DFT results

r2SCAN0 predicts that CuTaS3 (space group No. 62) (under biaxial strain of +1% in the (001) plane) has a calculated E_gap of 2.04 eV. When unstrained CuTaS3 (Pnma) is measured, the band gap is 1.24 eV (photoluminescence). r2SCAN+rVV10 predicts that PbAlSiH (space group P3m1) (on the lattice of BaAlSiH) has a DOS at the Fermi level of 0.131 states/eV per atom. GFN1-xTB (tight binding) gives ordered Hf0.25Ti0.75O2 (space group No. 8) (under biaxial strain of -1.2% in the (001) plane) a strain energy per atom of 2.655 meV atom⁻¹ and a mean in-plane normal stress in the tension-positive convention of -3.220 GPa. PET-OMAD-S (machine-learned potential) gives Cd6SSe2Te3 (space group C2) a softest optical mode frequency at q = 0 (negative if unstable) of 28.84 cm-1. GGA-PBEsol predicts that V3RuCo2Si3 (space group No. 44) (under biaxial strain of +2.4% in the (001) plane) has a calculated E_gap of 0.00 eV. GGA-PBE gives TiSi2O6 (space group No. 21) (under biaxial strain of -2% in the (001) plane) a cell volume per atom of 15.7 Å^3/atom. MACE-MPA-0 (machine-learned potential) predicts that Mo6SiAs (space group Pm-3) (remark: without LO-TO splitting) has a highest optical phonon frequency at Γ of 287 cm-1. HSE predicts that Sr4ZrTi3O12 (space group No. 47) has a calculated min. direct gap of 3.636 eV.